Simulation summary

Q: What does PET-MAD-S 1.6 (machine-learned potential) give for C1 Ge1 Si4 in P3m1 (remark: without LO-TO splitting)?
A: The highest zone-center phonon frequency is 742 cm⁻¹.

Q: What does WC give for a neutral V<sub>Ti</sub> center (next to 4 C and 2 N) in C1 N1 Ti2 in P4/mmm (32-site supercell, all Δμ = 0 relative to the elemental phases) (remark: doubtful: it includes the strain energy of another functional's geometry)?
A: The formation energy is 6.89 eV.

Task: estimate the MACE-MPA-0+D3(BJ) (machine-learned potential) result for the (110) surface of MgZnO2 in P4/mmm (4.2 Å film).
Answer: surface energy 1.08 J/m²

Q: What does SCAN give for a neutral V<sub>Mn</sub> center in Ga4 Mn1 in Im-3m (30-atom simulation cell)?
A: The density of states within about 0.4 eV of the Fermi level is 0.398 states/eV per atom, the spin polarisation near the Fermi level is 1.31 %, the net spin moment of the cell is 3.441 μB and the largest spin moment on one atom is 2.221 μB.

Q: What does PET-OMat-S (machine-learned potential) give for a (110) slab of Heusler FeCo<sub>2</sub>Ge (8.1 Å slab)?
A: The surface energy is 1.57 J/m².

Measurements on In (phase not stated) find a mean surface energy of 0.674 J/m² (high temperature, printed temperature unit doubtful).
Q: What does PET-MAD-S 1.6 (machine-learned potential) give for a (001) slab of indium in Im-3m (5.7 Å slab)?
A: The surface energy is 0.47 J/m².

Experiment gives bulk AlFe3 (Fm-3m) a band gap of 0 eV (metallic, no gap).
Q: What does DFT (PBEsol) give for a (111) slab of L12 AlFe<sub>3</sub> in Pm-3m (6.2 Å slab)?
A: The computed band gap is 0.00 eV.

In experiments on undoped Li1 Mg1 O4 V1 (Cmcm), the band gap is 3.43 eV (powder, UV-Vis diffuse reflectance).
Task: estimate the DFT (PBE) result for a neutral Vac<sub>Li</sub> center in Li1 Mg1 O4 V1 in Cmcm (28-atom simulation cell) (remark: doubtful: the moment doesn't fit the electron count, so bands are partly filled on this k-mesh).
Answer: computed widest gap near the Fermi level 3.329 eV and computed gap between filled and empty levels 0.000 eV

Task: estimate the MACE-MPA-0 (machine-learned potential) result for a neutral V<sub>Si</sub> center in Ce1 Co2 Si2 in I4/mmm (25-site supercell, all Δμ = 0 relative to the elemental phases).
Answer: formation energy 3.27 eV

Task: estimate the SevenNet-0 (machine-learned potential) result for Cd1 Mg1 O6 Sn2 in Pmc2<sub>1</sub>.
Answer: highest zone-centre vibration of the computed cell 652.8 cm⁻¹

In experiments on TiO (phase not stated), the work function is 4.7 eV (photoemission spectroscopy).
Q: What does r2SCAN meta-GGA give for a (100) slab of α-titanium monoxide in C2/m (14.1 Å slab)?
A: The work function is 2.60 eV.

Task: estimate the DFT-LDA result for Mo1 S8 Ta3 in Cm.
Answer: density of states within about 0.4 eV of the Fermi level 0.514 states/eV per atom

Task: estimate the MACE-MPA-0 (machine-learned potential) result for a (111) slab of Pd1 Ru3 in Pm-3m (4.4 Å slab).
Answer: surface energy 1.91 J/m²

Task: estimate the PBE+D3 result for a neutral P vacancy (site 3 of 4) in In6AlP7 in I-4m2 (28-atom cell, from the pure elements) (remark: doubtful: it includes the strain energy of another functional's geometry).
Answer: formation energy 2.70 eV

Task: estimate the DFT (PBEsol) result for a (110) slab of indium nitride (≈11-Å-thick layer).
Answer: ionization potential 5.29 eV

Task: estimate the optB88-vdW result for Nb1 Ni1 O4 in P2/c.
Answer: net magnetic moment 0.17 μB per atom